First-principles data

| formula | symmetry | system | method | remark | result | measured |
|---|---|---|---|---|---|---|
| In$_{2}$LuAlS$_{6}$ | R3 | - | DFT (LDA) | - | atomic volume 20.5 A^3/atom | - |
| SrScZn$_{2}$Ga$_{2}$ | P-3m1 | - | DFT (LDA) | - | electronic density of states near the Fermi level (within about 0.2 eV) 0.413 states/eV per atom | - |
| SbF3 | Ama2 | at 1.5 GPa | HSE06+D3 | - | atomic volume 15.4 A^3/atom | SbF3 (Ama2) at ambient pressure: volume 16.76 Å³/atom (diffraction) |
| ZrPd$_{2}$ | I4/mmm | in the unit cell of TiPd$_{2}$ | DFT-PBEsol | without LO-TO splitting | maximum zone-center phonon frequency (no LO-TO splitting) 216 1/cm | - |
| HgCd3SeTe3 | R3m | - | DFT (LDA) | without LO-TO splitting | maximum zone-center phonon frequency (no LO-TO splitting) 199 1/cm | - |
| Ti$_{3}$Ni$_{3}$GeSi$_{2}$ | P-62m | - | DFT-PBEsol | doubtful | 300 K lattice-scattering resistivity in the basal plane 196.9 micro-ohm cm; phonon-limited resistivity along the c axis at 300 K 86.79 micro-ohm cm; λ$_{e}$-ph 0.296; mean free path of electrons at 300 K 2.215 nm | - |
| InYO2 | P63/mmc | - | SCAN | - | E$_{form}$ -1.87 eV per atom | - |
| Rb$_{3}$LuBr$_{4}$Cl$_{2}$ | P-1 | - | HISS | - | atomic volume 38.2 A^3/atom | - |
| V$_{3}$Mo$_{2}$ | R-3m | uniaxial strain ε = -0.75% along [0001] | hybrid DFT (HSE06) | - | electronic density of states near the Fermi level (within about 0.2 eV) 0.570 states/eV per atom; elastic strain energy 0.477 meV per atom; tension-positive uniaxial stress -1.248 GPa | - |
| RbCdYBr5Cl | P1 | - | DFT-PBEsol | - | calculated bandgap 3.35 eV | - |
| Ta$_{3}$NbN$_{4}$O$_{4}$ | P1 | - | r2SCAN+D3(BJ)-ATM | - | calculated bandgap 2.20 eV | - |
| MgYAuAg | F-43m | - | rSCAN | doubtful: it includes the strain energy of another functional's geometry | E$_{form}$ -0.58 eV per atom | - |